DFT (PBEsol) gives InGa5PBi5 in Pmm2, orthorhombic a calculated bandgap of 0.00 eV.
GFN1-xTB (tight binding) gives hexagonal gallium(III) nitride (+2.4% uniaxial strain parallel to [1-100]) a cell volume per atom of 13.1 Å^3/atom. Experiment gives unstrained GaN (P63mc) a volume of 11.52 Å³/atom (diffraction).
DFT (r2SCAN) predicts that NaBeAs in P-6m2, hexagonal has a formation energy of -0.52 eV per atom.
DFT (r2SCAN) gives IrRh3Cu in Cm, monoclinic a calculated density of 13.95 g/cc, a mean distance to the closest neighbouring atom of 2.647 angstrom, an a of 8.433 angstrom, a lattice parameter b of 3.774 angstrom, a lattice constant c of 5.959 angstrom and a β (conventional cell) of 134.9 deg.
hybrid DFT (HSE06) gives In4BAs4Sb in R3m, rhombohedral a cell volume per atom of 26.8 Å^3/atom.
DFT (PBEsol) predicts that ZrSn2O6 in P-31m, trigonal has a bulk elastic modulus of 193 GPa.
DD-PBE0 gives Al6N5P in P31m, trigonal (+2.4% biaxial strain parallel to (0001)) a calculated bandgap of 4.24 eV.
AM05 predicts that CrSn4 in Im-3m, cubic (with the lattice vectors of CrAl4) (remark: without LO-TO splitting) has a highest phonon wavenumber at q = 0 (without LO–TO splitting) of 422 cm⁻¹.
PBEsol+U predicts that ZnCd2Se3 in P3m1, trigonal (-3% uniaxial strain parallel to [0001]) has a strain energy Es of 5.259 meV/atom and a σ (uniaxial, tension positive) of -2.076 GPa.
PET-OMat-S (machine-learned potential) predicts that CaAu2P in Cm, monoclinic has a bulk elastic modulus of 73 GPa.
PET-OMat-S (machine-learned potential) gives HfNb2TiC4 in P2/m, monoclinic a cell volume per atom of 11.4 Å^3/atom.
DFT (r2SCAN) gives V8NiPd2Pt in C2/m a formation energy of -0.20 eV per atom.